formula  symmetry  system  experiment  method  result
α-tricadmium tellurate  -  (010) biaxial strain, ε = +1.5%  -  PET-MAD-S 1.6 (machine-learned potential)  total energy per atom referenced to zero strain 3.503 meV/atom; average in-plane stress (σ_xx + σ_yy)/2 (tensile > 0) 2.927 GPa
LaPbAlTiO₆  F-43m  ε_[001] = +1%, uniaxial  -  PBEsol  total energy per atom referenced to zero strain 0.758 meV/atom; tension-positive uniaxial stress 2.282 GPa
ThPd₂Si₂  I4/mmm  -  -  PBEsol  electronic DOS in a window of about ±0.2 eV centered on the Fermi energy 0.453 states/eV per atom
WC-type tantalum monoarsenide  -  -  -  WC  electronic DOS in a window of about ±0.2 eV centered on the Fermi energy 0.150 states/eV per atom; average Fermi velocity 3.826 10⁵ m/s
GeHf3O8  Cmcm  -  -  MACE-MPA-0 (machine-learned potential)  ΔE_f -3.18 eV per atom
Cs₂YAsSe  P-6m2  (0001) biaxial strain, ε = +1%  -  LDA  lattice parameter along the a axis 4.721 Å; cell parameter along the c axis 10.35 Å; density 4.229 g/cm³; average distance from each atom to its closest neighbor 3.090 Å; shortest center-to-vertex distance in the As coordination polyhedron 2.726 Å; distance from As to its farthest first-shell neighbor 2.726 Å
AlBN₂  Cm  -  -  HSE06@PBE  theoretical band gap E_g 3.70 eV
Sr₂ZrNbO₆  Amm2  under 2 GPa  -  RPBE  theoretical band gap E_g 0.00 eV
IrCu₅  R-3m  -  -  PBE  ΔE_f 0.45 eV per atom
CoAuAs₂S₂  P2₁  (010) biaxial strain, ε = +3%  -  PET-OMat-S (machine-learned potential)  total energy per atom referenced to zero strain 16.08 meV/atom; average in-plane stress (σ_xx + σ_yy)/2 (tensile > 0) 4.762 GPa
GaScO3  R-3c  -  -  PBEsol  bulk modulus 156 GPa
SnSiS₄  P2/m  -  -  LDA  theoretical band gap E_g 0.39 eV
TeMoO₆  -  2D sheet  -  LDA  electronic DOS in a window of about ±0.2 eV centered on the Fermi energy 0.164 states/eV per atom
GeSi₅  Imm2  ε_[001] = +1%, uniaxial  -  Tersoff (force field)  softest optical mode frequency at q = 0 (negative if unstable) 169.6 1/cm
3R-MoSSe  R3m  ε_[11-20] = +3%, uniaxial  -  SevenNet-l3i5+D3(BJ) (machine-learned potential)  softest optical mode frequency at q = 0 (negative if unstable) 169.9 1/cm
Sn₃MgO₄  Amm2  -  -  PBE+D3(BJ)  hole effective mass m_h* harmonically averaged over directions 0.883 m0
hcp gold  P6₃/mmc  (11-20) biaxial strain, ε = +1.6%  unstrained Au (P63/mmc): a = 2.9, c = 4.88 Å (diffraction); unstrained Au (ccp, Fm-3m): density = 19.32 g/cm³ (293 K)  PBE  lattice parameter along the a axis 2.938 Å; cell parameter along the c axis 4.951 Å; density 18.07 g/cm³; average distance from each atom to its closest neighbor 2.845 Å; shortest center-to-vertex distance in the Au coordination polyhedron 2.845 Å; distance from Au to its farthest first-shell neighbor 3.001 Å
NiFe  P-6m2  ε_[1-100] = -1.6%, uniaxial  unstrained Fe0.5Ni0.5 (alloy, Fm-3m): saturation moment per atom = 1.56 μB (single crystal, 300 K, disordered, volume magnetization)  LDA  net magnetic moment μ 1.45 μ_B/atom
HfSSe  -  2D sheet  -  HSEsol  theoretical minimum direct band gap 2.314 eV
Ta₂Mo₂S₅Se₃  Pm  strained +1.5% in shear between [100] and [010]  -  PBE+D3(BJ)  average distance from each atom to its closest neighbor 2.450 Å; shortest center-to-vertex distance in the Ta coordination polyhedron 2.426 Å; distance from Ta to its farthest first-shell neighbor 2.588 Å
Cu3VO4  I-42m  +3% uniaxial strain along [100], other dimensions held  -  PBE  average distance from each atom to its closest neighbor 1.890 Å; shortest center-to-vertex distance in the V coordination polyhedron 1.782 Å; distance from V to its farthest first-shell neighbor 1.782 Å
MnGa₂SiO₆  P-6m2  under 3 GPa  -  PET-OMat-S (machine-learned potential)  mean atomic volume 10.8 Å³ per atom
B2 TiRu  -  (110) biaxial strain, ε = +0.8%  -  r²SCAN  electronic DOS in a window of about ±0.2 eV centered on the Fermi energy 0.240 states/eV per atom; average Fermi velocity 6.619 10⁵ m/s; total energy per atom referenced to zero strain 2.238 meV/atom; average in-plane stress (σ_xx + σ_yy)/2 (tensile > 0) 3.064 GPa
Mn₅CdSe  P4/mmm  (001) biaxial strain, ε = +0.8%  -  PBEsol  lattice strain Δd/d_0 of the (001) planes -0.836 %
HfTi3O8  C222  -3% biaxial strain in the (001) plane  -  PET-OMat-S (machine-learned potential)  total energy per atom referenced to zero strain 14.34 meV/atom; average in-plane stress (σ_xx + σ_yy)/2 (tensile > 0) -6.265 GPa
LiIO3  P63  -  band gap = 4.37 eV (room-temperature experimental gap)  GW (G0W0@PBE)  theoretical band gap E_g 4.99 eV
Ag₂PbSnS₄  C2/m  ε_[100] = -0.8%, uniaxial  -  PBEsol  lattice parameter along the a axis 12.38 Å; b 3.882 Å; cell parameter along the c axis 6.827 Å; density 6.909 g/cm³; average distance from each atom to its closest neighbor 2.669 Å; shortest center-to-vertex distance in the Ag coordination polyhedron 2.624 Å
GdAuAsSb  P4/nmm  -  -  PBE+U  largest on-site spin moment 6.900 μ_B
PbSn  R-3m  (10-10) biaxial strain, ε = -3%  -  PBE  lattice parameter along the a axis 3.587 Å; cell parameter along the c axis 16.78 Å; density 9.085 g/cm³; average distance from each atom to its closest neighbor 3.370 Å; shortest center-to-vertex distance in the Sn coordination polyhedron 3.370 Å; distance from Sn to its farthest first-shell neighbor 3.587 Å
Mn₂TiSnO₆  R3  -  -  rigid-ion Morse (force field)  bulk modulus 173 GPa
MgCdSSe  P3m1  ε_[11-20] = +3.6%, uniaxial  -  PBEsol  electron effective mass m* 0.16 m0
HfW₂TiO₈  Cmmm  +1% axial strain along [001] at fixed cross-section  -  PBE  electronic DOS in a window of about ±0.4 eV centered on the Fermi energy 0.426 states/eV per atom; total energy per atom referenced to zero strain 1.591 meV/atom; tension-positive uniaxial stress 4.301 GPa